DFT results

| crystal | symmetry | system | observed | method | result |
|---|---|---|---|---|---|
| intermetallic RuIn3 | P42/mnm | -3% [110] uniaxial strain | unstrained RuIn3 (P42/mnm): a = 7.003, c = 7.247 Å (diffraction) | DFT-PBE | lattice parameter a 6.994 angstrom; length of lattice vector c 7.481 angstrom; density ρ 8.091 g cm⁻³; avg. NN distance r_NN 2.679 angstrom; min. Ru–1NN distance 2.616 angstrom; longest center-to-vertex distance in the Ru coordination polyhedron 3.096 angstrom |
| zirconium hafnium oxide (ZrHf2O6) | C222 | at 1.5 GPa | - | DFT (r2SCAN) | lattice parameter a 6.102 angstrom; b-axis length 10.62 angstrom; length of lattice vector c 6.746 angstrom; density ρ 4.136 g cm⁻³; avg. NN distance r_NN 1.936 angstrom; mean distance d_avg of the 4 nearest atoms from the Hf site 1.934 angstrom |